| Crystal | Symmetry | System | Functional | Remark | Result | expt. |
|---|---|---|---|---|---|---|
| ordered In0.25Ga0.75As | Cm | - | HSE06 | - | average distance d_avg from Ga to the 4 nearest atoms 2.476 Å | - |
| Ruddlesden–Popper Sr4Ti3O10 | - | biaxial ε∥ = +1.6%, (110) plane | rigid-ion Morse (force field) | - | energy difference ΔE with respect to the unstrained lattice 6.040 meV atom⁻¹; average in-plane stress (tensile positive) 4.587 GPa | - |
| Hf3Te2 | I4/mmm | - | HSE06+D3(BJ) | without LO-TO splitting | highest-frequency Γ mode without LO–TO splitting 180 cm-1 | - |
| HfTaW4C4 | P2/m | - | rVV10 | - | electronic density of states near the Fermi level (within about 0.4 eV) 0.420 states/eV per atom | - |
| Mg2NiAg | Fm-3m | - | MACE-MPA-0 (machine-learned potential) | - | formation energy per atom -0.16 eV atom⁻¹ | - |
| Si2CGe | P63mc | - | PET-OMAD-S (machine-learned potential) | - | volume per atom 15.0 Å^3/atom | - |
| MgBe3H4F4 | C2 | - | PBEsol | - | electron effective mass m* 0.81 m0 | - |
| ilmenite-type ZnSnO3 | - | - | optB88-vdW | - | calculated direct gap Eg,dir 1.333 eV | optical gap = 3.7 eV (at an unstated temperature, by optical absorption) |
| ScPd2Au | P4/mmm | - | r2SCAN | - | electron-phonon resistivity at 300 K 14.5 μΩ·cm | - |
| TiNbSi | P4/nmm | - | PET-OMat-S (machine-learned potential) | doubtful: the cell is unstable against strain in DFT | bulk modulus B 150 GPa | - |
| CaPd2As2P2 | Immm | - | HISS | - | volume per atom 20.5 Å^3/atom | - |
| Pt4Pd6LiCu | I4/mmm | - | SevenNet-0 (machine-learned potential) | - | formation energy per atom -0.14 eV atom⁻¹ | - |